Simulation summary

Measurements on WO2 (P21/c) find a volume of 11.09 Å³/atom (diffraction). At the DFT (PBEsol) level, rutile tungsten dioxide shows a volume of 11.0 Å³/atom.
At the optB88-vdW level, CdTaVO6 [Cm] (remark: doubtful) shows an electron effective mass of 2.43 m0.
At the MACE-MPA-0 (machine-learned potential) level, MoRu3 [P6_3/mmc] shows a volume of 14.5 Å³/atom.
At the DFT (PBE) level, In2NP [R3m] shows a DOS near EF (about ±0.4 eV) of 0.102 states/eV per atom.
At the DFT (PBEsol) level, a vanadium-on-Mo substitution in TiMoCoAl5 [P4/mmm] (on 1 of 4 sublattice sites) shows a DOS near EF (about ±0.4 eV) of 0.779 states/eV per atom.
At the PET-OMat-S+D3(BJ) (machine-learned potential) level, a neutral Sc vacancy (site 4 of 4) in Sc7InN8 [C2/m] (32-atom cell, from the pure elements) shows a formation enthalpy of 9.84 eV.
At the DFT (PBE) level, a neutral Ta monovacancy in ordered Ta0.25Nb0.75C [Pm-3m] (32-atom supercell) shows a mean radial displacement of the defect's first coordination shell (positive outward) of 0.025 Å and a largest displacement magnitude among host-lattice atoms of 0.068 Å.
At the DFT (r2SCAN) level, a Co-on-Mn substitution in MnFeTi2O6 [R3] (on 1 of 4 sublattice sites) (remark: doubtful: it includes the strain energy of another functional's geometry) shows an energy of substitution of 1.80 eV.